First-principles data

When Cu3In(BO3)2 (space group R-3) is calculated with DFT (r2SCAN), the volume is 10.6 Å³ per atom.
When the bismuth molybdenum oxide Bi2MoO6 (space group P-42_1m, No. 113) is calculated with r2SCAN+rVV10, the volume is 14.9 Å³ per atom. In the lab, Bi2MoO6 (Pca21) shows a volume of 13.64 Å³/atom (diffraction).
We ran HSEsol on Mg13ZnGe14Sb27P (space group P1, No. 1) and found that its volume is 30.0 Å³ per atom.
When Sc3CuZn2N (space group P4/nmm) is calculated with DFT (r2SCAN), the volume is 15.4 Å³ per atom.
When Ba7Sr16CdFe16N32 (space group P1, No. 1) is calculated with DFT (r2SCAN), the volume is 18.8 Å³ per atom.
When TaVNiPt5 intermetallic (space group P4/mmm, No. 123) is calculated with DFT (r2SCAN), the volume is 14.8 Å³ per atom.
When HgSc7N7 (space group P4/mmm) is calculated with DFT (r2SCAN), the volume is 13.1 Å³ per atom.
We ran DFT (r2SCAN) on the hafnium indium gallium boride Hf24In7Ga8B24 (space group P-62m, No. 189) and found that its volume is 14.6 Å³ per atom.
When the scandium aluminum oxide ScAlO3 (space group P6_3/mmc, No. 194) is calculated with DFT (r2SCAN), the volume is 10.4 Å³ per atom. When ScAlO3 (Pnma) is measured, the volume is 9.30 Å³/atom (diffraction).
We ran DFT (r2SCAN) on Na7GdBe8AlO4(AsO4)7 (space group C2) and found that its volume is 12.2 Å³ per atom.
When LiPt3 intermetallic (space group I4/mmm, No. 139) is calculated with DFT (r2SCAN), the volume is 14.4 Å³ per atom.
When the cesium platinum telluride Cs2PtTe2 (space group Immm, No. 71) is calculated with r2SCAN+rVV10, the volume is 37.6 Å³ per atom.
We ran r2SCAN+rVV10 on Sn2GeS3 (space group Pnma) and found that its volume is 23.4 Å³ per atom.
When TeS2 (space group P-3m1, No. 164) is calculated with optB86b-vdW, the volume is 24.3 Å³ per atom.
We ran r2SCAN+rVV10 on RaMgF4 (space group Cmcm) and found that its volume is 14.6 Å³ per atom.
We ran DFT (r2SCAN) on Y5Ni6 (space group Cmmm) and found that its volume is 19.3 Å³ per atom.
When the nickel aluminum oxide Ni5Al2O8 (space group Immm, No. 71) is calculated with r2SCAN+U, the volume is 9.3 Å³ per atom.
We ran r2SCAN+rVV10 on GeSi4H2Br (space group C2/m, No. 12) and found that its volume is 20.1 Å³ per atom.
When W7Zn intermetallic (space group Im-3m, No. 229) is calculated with DFT (r2SCAN), the volume is 15.6 Å³ per atom.
When Ba2Sr4Cr2Ge3WO18 (space group P-3m1, No. 164) is calculated with DFT (r2SCAN), the volume is 11.8 Å³ per atom.
We ran DFT (r2SCAN) on corundum-type Mg4Ta2O9 (space group P-3c1) and found that its volume is 10.8 Å³ per atom. As measured, Mg4Ta2O9 (P-3c1) has a volume of 10.82 Å³/atom (diffraction).
We ran r2SCAN+rVV10 on SiC2H4F4 (space group P-1, No. 2) and found that its volume is 10.9 Å³ per atom.
When beta-WSi2 is calculated with hybrid DFT (HSE06), the volume is 13.3 Å³ per atom. Experimentally, WSi2 (I4/mmm) has a volume of 13.48 Å³/atom (diffraction).
We ran r2SCAN+rVV10 on the magnesium mercury zinc selenide Mg30HgZnSe32 (space group Pm-3m, No. 221) and found that its volume is 20.3 Å³ per atom.